First-principles data

compound, space group, system, method, result, experiment
Si5Ge7, P3, -, PET-OMAD-S (machine-learned potential), Hill-averaged shear modulus GH 45.49 GPa; isotropic Young's modulus in the Voigt–Reuss–Hill (VRH) scheme 113.0 GPa; elastic stiffness constant C11 136.1 GPa; elastic stiffness constant C12 44.95 GPa; elastic stiffness constant C13 33.56 GPa; elastic stiffness constant C33 161.1 GPa, -
ordered Ga0.25Al0.75N, P-4m2, "(110) biaxial strain, ε = -1.2%", r²SCAN, me* 0.38 m_0, -
AlCs3F6, Fm-3m, -, SevenNet-0 (machine-learned potential), cell volume per atom 20.9 Å^3/atom, volume = 20.26 Å³/atom (diffraction)
HfGeSi2O8, I-4, -, SevenNet-0 (machine-learned potential), cell volume per atom 9.5 Å^3/atom, -